First-principles data

Crystal & Space group & Case & experiment & Method & Mean atomic volume [Å³ per atom] \\
\hline
fluorite-type AuIn$_{2}$ & - & - & volume 22.91 Å³/atom (diffraction) & PET-OMat-S (machine-learned potential) & 24.5 \\
alpha-titanium & P6$_{3}$/mmc & at 4.5 GPa & Ti (P63/mmc) at ambient pressure: volume 17.66 Å³/atom (diffraction) & DFT (r2SCAN) & 16.7 \\
3C-carborundum & - & +1% uniaxial strain along [110] & unstrained SiC (F-43m): volume 10.35 Å³/atom (diffraction) & PET-OMat-S (machine-learned potential) & 10.5 \\
cubic strontium difluoride & - & - & volume 16.26 Å³/atom (diffraction) & optB88-vdW & 16.5 \\
iridium disulphide (IrS$_{2}$) & P4$_{2}$/mnm & - & IrS2 (Pnma): volume 16.54 Å³/atom (diffraction) & SCAN & 17.2 \\
graphite (carbon) & P6$_{3}$/mmc & - & volume 8.82 Å³/atom (diffraction) & DFT (LDA) & 8.6 \\
VZrTi2N2 & Amm2 & - & - & PET-OMAD-S (machine-learned potential) & 12.5 \\
wurtzite gallium mononitride & P6$_{3}$mc & at 12 GPa & GaN (P63mc) at ambient pressure: volume 11.52 Å³/atom (diffraction) & DFT (PBEsol) & 10.8 \\
Na & Im-3m & at 4 GPa & Na (Im-3m) at ambient pressure: volume 39.49 Å³/atom (293 K, diffraction) & EAM (force field) & 30.1 \\
WMoCSi & P3m1 & - & - & MACE-MPA-0 (machine-learned potential) & 12.5 \\
InGaN2 & P3m1 & +2.4% biaxial strain in the (0001) plane & - & MACE-MPA-0 (machine-learned potential) & 14.3 \\
antifluorite dipotassium telluride & - & at 1.5 GPa & K2Te (Fm-3m) at ambient pressure: volume 45.15 Å³/atom (diffraction) & PET-OMat-S (machine-learned potential) & 42.4 \\
Na$_{8}$SO$_{3}$ & Pm-3m & - & - & DFT (PBE) & 16.8 \\
NbWMoNi & F-43m & - & - & DFT (PBE) & 15.4 \\
ZrNbC$_{2}$ & Pmmn & 2 + 2 superlattice & - & DFT (PBEsol) & 11.8 \\
lithium gallium disulfide (LiGaS$_{2}$) & I-42d & - & LiGaS2 (Pna21): volume 20.01 Å³/atom (diffraction) & PET-OMAD-S (machine-learned potential) & 19.7 \\